[r²SCAN] Cu2Ag5In3 (Pm): electronic density of states near the Fermi level (within about 0.2 eV) = 0.304 states/eV per atom
[DFT-LDA] ScTaTi₆ (P6̄m2): calculated band gap = 0.00 eV
[r²SCAN] Al₂PSb (R3m), at a pressure of 8 GPa: electron effective mass = 0.32 m₀
[MACE-MPA-0 (machine-learned potential)] GeO2 (C2221): average volume per atom = 17.3 Å³/atom [lab value: GeO2 (P42/mnm): volume = 9.20 Å³/atom (diffraction)]
[DFT-LDA] BaSrZr2O6 (Amm2): calculated smallest direct gap = 3.430 eV
[MACE-MPA-0 (machine-learned potential)] B₂CGePb (Ima2), at a pressure of 12 GPa: average volume per atom = 13.4 Å³/atom
[r²SCAN] Li5AgCl6 (P-3m1) (remark: doubtful: it includes the strain energy of another functional's geometry): formation energy per atom = -1.83 eV atom⁻¹
[r2SCAN+rVV10] Mo4S3Te5 (Cm), -0.75% uniaxial strain along [100]: average volume per atom = 22.6 Å³/atom